Computed values

[r2SCAN] LiFe2F6 (P321): volume = 11 A^3/atom [measured: LiFe2F6 (P42nm): volume = 11.34 Å³/atom (diffraction)]
[r2SCAN] MnTa₂N₄ (Fd3̄m, #227): volume = 12 A^3/atom
[r2SCAN] LiCo₂P₂ (I4/mmm, #139): volume = 12 A^3/atom
[PBE] Ge₅B₂O₁₃ (C2, #5): volume = 29 A^3/atom
[r2SCAN] Sr₄Pt₃Si₅ (P6̄m2, #187): volume = 23 A^3/atom
[r2SCAN+rVV10] TiAs (P6₃/mmc, #194): volume = 17 A^3/atom
[r2SCAN] Li10CuO4(O2)2 (P1): volume = 9 A^3/atom
[r2SCAN+U] Ra2MnSiO6 (Pmc21): volume = 16 A^3/atom
[r2SCAN+U] CsMn₂F₆ (Fd3̄m, #227): volume = 17 A^3/atom
[r2SCAN] Ba(BF₄)₂ (C2/m, #12): volume = 13 A^3/atom [measured: volume = 12.61 Å³/atom (200 K, diffraction)]
[rev-vdW-DF2] CdInS₂Cl (P3m1, #156), no spin: volume = 23 A^3/atom
[r2SCAN+rVV10] Ca₄SbAsO (I4mm, #107): volume = 24 A^3/atom